Calculations on Ba4N2HBr (R-3m) (+0.75% biaxial strain in the (0001) plane) with HSE06 yield a calculated band gap of 2.0 eV.

Calculations on Sn3S5Se (Cm) with HSE06+D3(BJ) (remark: doubtful) yield an electron effective mass of 0.36 m0.

Calculations on La6MnZnN2 (I4/mmm) (-2.4% biaxial strain parallel to (110)) with HSE06 (remark: doubtful) yield an atomic volume of 25 Å^3/atom.

With BEEF-vdW, we obtain for 3R-niobium diselenide (R3m) (+0.5% biaxial strain parallel to (0001)) a DOS near EF (about ±0.2 eV) of 0.985 states/eV per atom, a Fermi-surface average of vF of 2.109 10⁵ m/s, an energy relative to the unstrained structure of 0.536 meV per atom and an avg. in-plane stress (+ = tension) of 0.832 GPa.

With PBEsol, we obtain for Na2InGaSe4 (I-4) a lowest zone-center optical phonon frequency (negative if imaginary) of 47.85 cm^-1.

Calculations on RuGe2 (I4/mcm) with LDA yield a calculated band gap of 0.0 eV.

Calculations on Nb2PtAu (Cmmm) with PBEsol yield a ΔEf of -0.4 eV per atom.

With PET-OMAD-S (machine-learned potential), we obtain for HgZnSn2As4 (I-4) (at the lattice parameters of HgZnSn2Sb4) (remark: without LO-TO splitting) an ω_max(Γ) of 169 cm^-1.

With HSE06, we obtain for BaMgC2O6 (R-3) a lowest zone-center optical phonon frequency (negative if imaginary) of 45.27 cm^-1.

Calculations on Mn4Co3Ni (P4/mmm) with MACE-MPA-0 (machine-learned potential) yield a c44 of 134.6 GPa, a polycrystalline Poisson's ratio ν (Hill average) of 0.268, a vL (polycrystal) of 6.141 km s⁻¹, a transverse sound velocity vt of the polycrystalline aggregate of 3.456 km s⁻¹ and a Debye temperature (elastic) of 498.9 K.

Calculations on Zn2Sc2Zr (I4/mmm) (at the lattice parameters of Mg2Sc2Zr) with r2SCAN yield a resistivity ρ at 300 K of 84 μΩ-cm.

Calculations on FeB2O4 (C2/c) with PBEsol+DMFT (remark: not the ground state) yield a largest persistent d-electron local moment in the paramagnet of 3.876 μB and a largest instantaneous d-shell moment m_inst of 3.892 μB.

Calculations on KLi4NBr2 (R-3m) with MACE-MPA-0 (machine-learned potential) yield a lowest zone-center optical phonon frequency (negative if imaginary) of 72.13 cm^-1.

Calculations on Ca2ScO3 (Immm) with LDA yield a ΔEf of -3.5 eV per atom.

Calculations on xenon (P6_3/mmc) (at a pressure of 3 GPa) with rVV10 (remark: without LO-TO splitting) yield an ω_max(Γ) of 95 cm^-1.

With HSE06, we obtain for BeCu2SiS4 (I-42m) a ΔEf of -0.7 eV per atom.

With LDA, we obtain for Hg2SnSiBi4 (I-4) an atomic volume of 34 Å^3/atom.

With r2SCAN+D3(BJ), we obtain for wurtzite aluminum antimonide (remark: doubtful: it includes the strain energy of another functional's geometry) a relative energy vs. the sphalerite-type polymorph of 8.40 meV per atom.

With r2SCAN+rVV10, we obtain for Y2ScInN4 (P4/mmm) (under biaxial strain of -1.5% in the (001) plane, other dimensions fixed) a calculated band gap of 0.4 eV.

With PBEsol, we obtain for Cd3SbClI2 (Pm) a K0 of 16 GPa.

Calculations on YScIn2N4 (I4/mmm) with HSE06 yield a lowest zone-center optical phonon frequency (negative if imaginary) of 117.3 cm^-1.

Calculations on Na2AgTlCl6 (R3) with GAM yield an atomic volume of 27 Å^3/atom.

With vdW-DF-cx, we obtain for Tl2At3 (I4_1/amd) (remark: doubtful: it includes the strain energy of another functional's geometry) a ΔEf of -0.6 eV per atom.

With r2SCAN, we obtain for silver(II) fluoride (P2_1/c) (+1% biaxial strain parallel to (001)) a DOS near EF (about ±0.2 eV) of 0.446 states/eV per atom, an energy relative to the unstrained structure of 0.207 meV per atom and an avg. in-plane stress (+ = tension) of 0.193 GPa.

Calculations on Cs2NaAlBr6 (Fm-3m) with HSE06 yield an atomic volume of 33 Å^3/atom.

With vdW-DF3-opt2, we obtain for Zr6PtAl2 (P-62m) a DOS near EF (about ±0.2 eV) of 1.107 states/eV per atom.

Calculations on NbV2CN2 (Amm2) with r2SCAN yield a resistivity ρ at 300 K of 45 μΩ-cm.

Calculations on AgCuCdSiSe4 (I-4) with AM05 yield an atomic volume of 24 Å^3/atom.

Calculations on Sc2Co4BCSi2 (Amm2) with PBEsol yield an atomic volume of 11 Å^3/atom.

With r2SCAN, we obtain for cubic calcium indium sulfide an atomic volume of 25 Å^3/atom. In the lab, it shows a volume of 22.33 Å³/atom (diffraction).

Calculations on BaHBrCl (Pm) (at a pressure of 1 GPa) with HSE06 yield a calculated band gap of 6.4 eV.

Calculations on La2Y4SnSiC2 (I4/mmm) with PBEsol yield a transverse sound velocity vt of the polycrystalline aggregate of 3.132 km s⁻¹ and a Debye temperature (elastic) of 359.1 K.